{"compound": "Ga2Nb3Ru3", "space_group": "R3m, rhombohedral", "method": "r2SCAN-L", "remark": "doubtful: it includes the strain energy of another functional's geometry", "enthalpy of formation [eV per atom]": -0.33}
{"compound": "InLaS3", "space_group": "Cmc21, orthorhombic", "method": "r2SCAN+D3(BJ)", "enthalpy of formation [eV per atom]": -1.62}
{"compound": "CSi5Sn2", "space_group": "P3m1, trigonal", "method": "DFT-PBEsol", "enthalpy of formation [eV per atom]": 0.47}
{"compound": "Al4CoIr2", "space_group": "C2/m, monoclinic", "method": "optPBE-vdW", "remark": "doubtful: it includes the strain energy of another functional's geometry", "enthalpy of formation [eV per atom]": -0.43}
{"compound": "WSe3", "space_group": "P-421m", "method": "optB88-vdW", "remark": "doubtful: it includes the strain energy of another functional's geometry", "enthalpy of formation [eV per atom]": 0.24}
{"compound": "HfVAl2N2", "space_group": "Amm2", "method": "DFT (LDA)", "remark": "doubtful: it includes the strain energy of another functional's geometry", "enthalpy of formation [eV per atom]": -0.91}
{"compound": "AlInO3", "space_group": "Pm-3m, cubic", "method": "MS-PBEl", "enthalpy of formation [eV per atom]": -1.79}
{"compound": "BaSrSn2F12", "space_group": "R-3m", "method": "DFT-r2SCAN", "remark": "doubtful: it includes the strain energy of another functional's geometry", "enthalpy of formation [eV per atom]": -3.34}
{"compound": "AsCu3Se4", "space_group": "Pmn21, orthorhombic", "method": "PET-MAD-S 1.6 (machine-learned potential)", "enthalpy of formation [eV per atom]": -0.19, "expt.": "AsCu3Se4 (I-42m): formation enthalpy = -146.3 kJ/mol (powder, 298 K, EMF)"}
{"compound": "AgIn2KO2", "space_group": "Cm, monoclinic", "method": "optB88-vdW", "remark": "doubtful: it relaxed to a cell whose proportions differ from the given one's by over 8%", "enthalpy of formation [eV per atom]": -1.02}
{"compound": "TaRu5CoAl5", "space_group": "I-4m2", "method": "rev-vdW-DF2", "remark": "doubtful: it includes the strain energy of another functional's geometry", "enthalpy of formation [eV per atom]": -0.65}
{"compound": "Cu5Pt3", "space_group": "P4/mmm, tetragonal", "method": "DFT-r2SCAN", "remark": "doubtful: it includes the strain energy of another functional's geometry", "enthalpy of formation [eV per atom]": -0.15}
{"compound": "Pt4S3SeTe4", "space_group": "P3m1, trigonal", "method": "vdW-DF2", "enthalpy of formation [eV per atom]": 0.03}
{"compound": "Cd2Pb2SSe3", "space_group": "P3m1, trigonal", "method": "DFT-PBEsol", "enthalpy of formation [eV per atom]": -0.40}
{"compound": "LaZnAl2Si", "space_group": "I4mm", "method": "vdW-DF-C09", "enthalpy of formation [eV per atom]": -0.47}
{"compound": "GeIn2", "space_group": "Fm-3m, cubic", "method": "DFT-PBEsol", "enthalpy of formation [eV per atom]": 0.11}
{"compound": "Ru2P2SeS", "space_group": "P-1", "system": "P-1 order with 64% unlike pairs", "method": "DFT-PBEsol", "enthalpy of formation [eV per atom]": -0.60}
{"compound": "Hg2Sn2Sr3", "space_group": "Immm, orthorhombic", "method": "PET-MAD-S 1.6 (machine-learned potential)", "enthalpy of formation [eV per atom]": -0.65}
{"compound": "MgLu2O4", "space_group": "Cmce", "method": "DFT-r2SCAN", "enthalpy of formation [eV per atom]": -3.46}
{"compound": "NiPdSi", "space_group": "P4/nmm, tetragonal", "method": "DFT-HSE06", "remark": "doubtful: it includes the strain energy of another functional's geometry", "enthalpy of formation [eV per atom]": -0.77}
{"compound": "AuC2Hf4Hg", "space_group": "P-6m2, hexagonal", "method": "WC", "remark": "doubtful: it includes the strain energy of another functional's geometry", "enthalpy of formation [eV per atom]": -0.79}
{"compound": "GaGeTi10Zn8", "space_group": "I4/mmm, tetragonal", "method": "r2SCAN+SOC", "enthalpy of formation [eV per atom]": -0.28}
{"compound": "Bi4SiTe7", "space_group": "P-3m1, trigonal", "method": "SCAN", "remark": "doubtful: it includes the strain energy of another functional's geometry", "enthalpy of formation [eV per atom]": -0.07}
{"compound": "AgBiTe2 (silver bismuth ditelluride)", "space_group": "P4/mmm, tetragonal", "method": "RPA@r2SCAN", "remark": "doubtful: it includes the strain energy of another functional's geometry", "enthalpy of formation [eV per atom]": -0.04}